Simulation summary

Cs2AgVS4 in Fddd, (010) surface, 10.5 Å film / r²SCAN / surface energy 0.25 J/m²
ordered Hf$_2$Ge$_{0.5}$Si$_{0.5}$ in P4/mcc, tetragonal, (101) facet, film thickness 8.1 Å / HSE06 / density of states within about 0.2 eV of the Fermi level 0.431 states/eV per atom
InAt3 in C2/m, sheet, 2 layers / r²SCAN+D3(BJ) / electron affinity 4.54 eV
NaCdSbS$_3$ in C2/c, monoclinic, neutral S vacancy (VS) (4-fold site), vs. pure elements, 24 atoms/cell / PET-OMat-S (machine-learned potential) / formation energy 1.65 eV
La8PtAs3Te4 in R-3m, neutral Te interstitial, 32-atom cell / r²SCAN / density of states within about 0.4 eV of the Fermi level 0.509 states/eV per atom
iron tetraboride (FeB$_4$) in Pnnm, orthorhombic, (001) facet, film thickness 7.5 Å / r²SCAN / work function 5.26 eV
In$_5$N$_4$P in R3m, rhombohedral, (11$\bar{2}$0) facet, film thickness 3.6 Å / PET-OMAD-S (machine-learned potential) / surface energy 0.86 J/m²
BaMg2AgSi in I4mm, (100) surface, 9.1 Å film / r²SCAN / surface energy 0.85 J/m²
Sc6PAs5 in C2/m / SG4 (remark: doubtful: it includes the strain energy of another functional's geometry) / formation energy -1.41 eV per atom
Ti5Ge3 in P63/mcm, Ir substituting for Ge, 1 in 12 / HSE06 / substitution energy 0.57 eV
PdSnSe$_2$, (11$\bar{2}$0)-cut slab, slab thickness of about 8 Å, indexed in the ordered cell, Sn atoms nearest the surface replaced with Ge / r²SCAN / theoretical band gap 0.00 eV
cubic Laves phase NbCr$_2$, substitutional Cu on the Cr site (CuCr), 1-in-16 replacement / PBEsol / substitution energy 0.60 eV
La$_2$Pd$_4$InGe$_3$ in P$\bar{4}$m2, tetragonal / AM05 / density of states within about 0.4 eV of the Fermi level 0.598 states/eV per atom
Y$_3$Pt$_2$Ni in P2$_1$/m, monoclinic, (100) facet, film thickness 10.9 Å / PBEsol / surface energy 1.23 J/m²
IrSnS$_4$ in C2/m, monoclinic, isolated sheet, thickness of 4 layers / rVV10 / work function 6.32 eV
VTaNbC$_3$ in P3m1, trigonal / BEEF-vdW / density of states within about 0.4 eV of the Fermi level 0.437 states/eV per atom
TaNb$_4$Cu$_4$Si$_4$ in I4/m, tetragonal, neutral Cu vacancy (VCu), vs. pure elements, 26 atoms/cell / HSE06 (remark: doubtful: it includes the strain energy of another functional's geometry) / formation energy 1.41 eV
TlNbOF$_4$ in C2, monoclinic, (100) facet, film thickness 9.3 Å / HSE06 / theoretical band gap 5.24 eV
GaAl$_2$As$_2$Sb in Imm2, orthorhombic, neutral Al-on-Sb antisite (AlSb), calculated in a cell of 30 atoms / r²SCAN / theoretical widest gap near the Fermi level 0.745 eV / theoretical gap between filled and empty levels 0.000 eV
CuAl7 in P1, neutral Al vacancy (next to 8 Al and 4 Cu), 32-atom cell / r²SCAN+D4 / density of states within about 0.4 eV of the Fermi level 0.327 states/eV per atom
CaLa$_2$AgAu$_5$ in Amm2, orthorhombic / r²SCAN / mean distance from Au to its 3 nearest neighbours 2.746 Å
scandium disilicate (Sc$_2$Si$_2$O$_7$) in P2$_1$/c, monoclinic / r²SCAN / mean distance from Si to its 4 nearest neighbours 1.626 Å
Y$_8$S$_7$ in I4/mmm, tetragonal / HSE06 / theoretical gap between filled and empty levels 0.000 eV
CdI2-type tin diselenide, substitutional Ti on the Sn site (TiSn), 1-in-9 replacement / HSE12s / theoretical widest gap near the Fermi level 1.038 eV / theoretical gap between filled and empty levels 1.038 eV; vs experiment: undoped SnSe2 (P-3m1): band gap = 1.21 eV (300 K, piezoreflectance)